Calculated properties

Experiment gives Be (hcp, P63/mmc) a mean surface energy of 1 J/m². We ran DFT (r2SCAN) on a (1 1 0) slab of bcc beryllium and found that its surface energy is 0.95 J/m².
We ran our DFT code (PBEsol) on InSe: monolayer InSe with 1 F and 2 O added, structure f609b8 and found that its energy from the start is 0.23 eV.
We ran DFT (r2SCAN) on PtRuHo2 in #123 and found that its energy of formation is -0.91 eV per atom.
When Zr-doped MoTe2 (10^19.8 cm⁻³) grown at 800 °C with an anion share of 0.76 is calculated with VASP (PBEsol), the log10 of the holes per cm³ is 19.65, the acceptor level is 0.103 eV, the log10 of the solubility per cm³ is 18.79 and the supersaturation is 0.285 eV.
When Ag3RhCl6 in R3 is calculated with an optimally tuned hybrid (PBE-based), the tuned share of exact exchange at short range is 37.1 % and the spread of the Wannier function that it's tuned on is 1.33 Å².
When ErTbH4 in #123 is calculated with DFT (r2SCAN), the density is 7.99 g/cm³ and the states at Fermi level is 0.206 per eV per atom.
We ran DFT (r2SCAN) on Ag2GeS3 in #36 and found that its energy of the cheapest swap of two unlike atoms is 2.39 eV.
When Cd(IO3)2 in Fdd2 is calculated with r2SCAN+rVV10, the net moment is 0.00 μB per atom.
We ran DFT (r2SCAN) on Sb-containing Si(001) in equilibrium with a reservoir of H at Δμ = −0.28 eV and found that its surface energy is 0.603 J/m², its clearing potential is -1.06 eV, its distance to a phase boundary is 0.12 eV and its segregation energy is -1.43 eV.
In the lab, Al2Na2Si3O10 (C2) shows a volume of 12.96 Å³/atom (diffraction). We ran DFT (r2SCAN) on Al2Na2Si3O10 in #2 and found that its volume is 10.3 Å³ per atom.
When a (2 1 1) slab of AuTh2 in #140 is calculated with DFT (r2SCAN), the work function is 3.46 eV.
When a neutral missing O atom (VO) in BaTa2O11As2 in #167 (under oxygen-rich conditions) is calculated with DFT-PBEsol, the defect formation energy is 1.76 eV.